DFT results

Q: What does HSE06 hybrid DFT give for tetragonal BSi<sub>2</sub>As (I-42d) (ε<sub>biax</sub> = +1% in the (100) plane, all other strains zero)?
A: The theoretical E<sub>g</sub> (direct) is 0.629 eV, the strain-induced change in total energy is 2.769 meV per atom and the mean in-plane stress (negative in compression) is 2.692 GPa.

Task: estimate the DFT (PBEsol) result for orthorhombic SrPbO<sub>3</sub>.
Answer: highest Γ-point phonon frequency of the simulation cell 572.4 cm-1

Q: What does DFT (PBEsol) give for MgHfRuAu (F-43m)?
A: The lowest optical phonon frequency at Γ (imaginary shown as negative) is 120.8 cm-1.

Q: What does EAM (force field) give for tetragonal WCuNi<sub>2</sub> (I-4m2) (remark: doubtful: it relaxed to a cell whose proportions differ from the given one's by over 8%)?
A: The lowest optical phonon frequency at Γ (imaginary shown as negative) is 124.0 cm-1.

Task: estimate the WC result for cubic MgYCo<sub>4</sub> (F-43m).
Answer: density of states within about 0.2 eV of the Fermi energy 1.280 states/eV per atom, spin polarisation of the electronic states near the Fermi level -69.23 % and highest spin magnetic moment among all atomic sites 1.280 μ_B
When it is measured, the ordered moment is 1 μB (for Co, spontaneous magnetization per Co atom).

Q: What does DFT (PBEsol) give for rhombohedral Na<sub>2</sub>SiSeO<sub>6</sub> (R3) (lattice fixed to that of Na<sub>2</sub>SiTeO<sub>6</sub>)?
A: The lowest optical phonon frequency at Γ (imaginary shown as negative) is 172.7 cm-1, the direction-averaged optical dielectric constant is 3.505, the static refractive index n(0) averaged over directions is 1.872 and the n<sub>e</sub> − n<sub>o</sub> is -0.319.

Q: What does HSE06 hybrid DFT give for tetragonal MgAg<sub>2</sub>SiS<sub>4</sub> (P-42m)?
A: The theoretical electronic band gap is 2.36 eV.

Q: What does HSE06 hybrid DFT give for monoclinic Sc<sub>2</sub>InN<sub>3</sub> (C2/c)?
A: The lattice constant a is 5.553 Å, the b-axis length is 9.631 Å, the unit-cell edge length c is 5.577 Å, the crystal density is 5.832 g cm⁻³, the mean nearest-neighbor separation is 2.230 Å and the lattice angle β of the conventional cell is 109.6 deg.

Task: estimate the r2SCAN meta-GGA result for rhombohedral Al<sub>8</sub>PAs<sub>5</sub>Sb<sub>2</sub> (R3m).
Answer: theoretical electronic band gap 0.79 eV

Q: What does HISS give for orthorhombic Ca<sub>2</sub>SnO<sub>4</sub> (Pbam) ((001) biaxial strain, ε = -1.5%) (remark: without LO-TO splitting)?
A: The highest phonon wavenumber at q = 0 (without LO–TO splitting) is 681 cm-1.

Q: What does r2SCAN meta-GGA give for orthorhombic Co<sub>4</sub>GaAlSn<sub>2</sub> (Pmmm)?
A: The atomic volume is 13.4 A^3/atom.

Task: estimate the TM result for orthorhombic CaNbO<sub>3</sub> (Imma) (remark: doubtful: it includes the strain energy of another functional's geometry).
Answer: formation enthalpy -2.89 eV per atom

Task: estimate the r2SCAN meta-GGA result for SrLu2O4 (Fd-3m) (remark: without LO-TO splitting).
Answer: highest phonon wavenumber at q = 0 (without LO–TO splitting) 592 cm-1

Q: What does r2SCAN meta-GGA give for tetragonal Cu<sub>2</sub>Co<sub>2</sub>PtNi (P4/mmm) ((001) biaxial strain, ε = -1%)?
A: The atomic volume is 11.8 A^3/atom.

Q: What does optB88-vdW give for tetragonal WGe<sub>2</sub> (I4/mmm) (under uniaxial strain of +0.5% in the [110] direction)?
A: The density of states within about 0.2 eV of the Fermi energy is 0.322 states/eV per atom, the average Fermi velocity is 4.412 10⁵ m/s, the strain-induced change in total energy is 0.424 meV per atom and the σ (uniaxial, tension positive) is 1.606 GPa.

Q: What does BEEF-vdW give for trigonal AuGeSb (P3m1)?
A: The atomic volume is 23.3 A^3/atom.